monoclinic MgBe3O4 [#8] / PBE0@PBE / computed minimum vertical band gap 7.996 eV
InS, phosphorus substituting for sulfur in a sheet, 25% P substitution / DFT-PBEsol (remark: doubtful) / workfunction 5.56 eV
WMo3S6Se2 [Pmm2], Bi substituting for Se, 1 in 4 / r²SCAN+D3(BJ) / substitution energy 2.30 eV
orthorhombic TiW2 [#65], neutral titanium-site vacancy, 36-atom simulation cell, W-rich chemical potentials / DFT-r2SCAN (remark: doubtful: it includes the strain energy of another functional's geometry) / formation enthalpy 3.80 eV
trigonal GaAl2Sb3 [#156], (11-20) face, t_film = 4.3 Å / SCAN / CBM depth below vacuum 3.73 eV
t-ZrO2, (101) face, t_film = 11.8 Å / HSE06@PBE / CBM depth below vacuum 2.27 eV; vs experiment: ZrO2 (phase not stated): electron affinity = 2.5 eV
monoclinic CdZnSb3I [#9] / PET-MAD-S 1.6+D3(BJ) (machine-learned potential) / E_form -0.25 eV/atom
SiO2 [Pna21], (010) surface, 10.7 Å film / DFT-r2SCAN / ionization potential 8.27 eV; vs experiment: SiO2 (amorphous): ionisation energy = 9.4 eV
tetragonal ordered PbS0.8Te0.2 [#87], (110) face, t_film = 20.1 Å / HSE06@PBE / ionization potential 4.48 eV
ScNbC2 [R-3m], (11-20) surface, 8.0 Å film / rev-vdW-DF2 / workfunction 4.02 eV
Sn3GeSi8 [C2] / DFT (LDA) (remark: doubtful: it relaxed to a cell whose proportions differ from the given one's by over 8%) / E_form 0.11 eV/atom
hcp Mg [P63/mmc] / PET-OMat-S (machine-learned potential) / volume per atom 22.7 Å³ per atom; vs experiment: volume = 23.24 Å³/atom (diffraction)
monoclinic YGaO3 [#12], (001) face, t_film = 12.0 Å / HSE06@PBE / CBM depth below vacuum 4.33 eV
h-GaTe / r²SCAN+D3(BJ) / E_form -0.43 eV/atom; vs experiment: GaTe (C2/m): formation enthalpy = -78.8 kJ/mol (298 K, calorimetry)
wurtzite CdO [#186], (11-20) face, t_film = 7.3 Å / DFT-PBEsol / ionization potential 5.96 eV
monoclinic WMo2C3 [#8] / PET-OMat-S (machine-learned potential) / GH 239.1 GPa / E_Hill 585.8 GPa / VRH Poisson's ratio 0.225 / speed of sound (longitudinal, polycrystalline) 7.864 km s⁻¹ / transverse acoustic velocity vT in polycrystalline form 4.685 km s⁻¹ / elastic Debye temperature θD 706.0 K
cubic NiCu2 [#225], (110) face, t_film = 11.3 Å / DFT-r2SCAN / workfunction 4.76 eV
zinc-blende GaAs [F-43m], neutral Ga vacancy, 32-atom cell / DFT-PBEsol (remark: doubtful: the moment doesn't fit the electron count, so bands are partly filled on this k-mesh) / cell spin magnetic moment 1.647 μB / largest on-site spin moment 0.085 μB
rhombohedral ZnGeBr6 [#146] / PET-MAD-S 1.6+D3(BJ) (machine-learned potential) / volume per atom 27.4 Å³ per atom
rhombohedral Bi3Se4 [#166] / DFT (LDA) / volume per atom 27.3 Å³ per atom; vs experiment: volume = 29.67 Å³/atom (diffraction)
cubic ZnCdIn4O8 [#216] / PBE+D3(BJ) / E_form -1.47 eV/atom
trigonal In2AlSbAs2 [#156] / DFT-HSE06 / computed energy band gap 0.17 eV
PtAg [P4/mmm] / DFT-PBEsol (remark: doubtful) / density of states N(E) averaged over approximately EF ± 0.4 eV 0.743 states/eV per atom
Sb2Te3, bismuth substituting for tellurium (3-fold site) in a sheet, substitution level 1/21 / r²SCAN+D3(BJ) (remark: doubtful) / workfunction 5.03 eV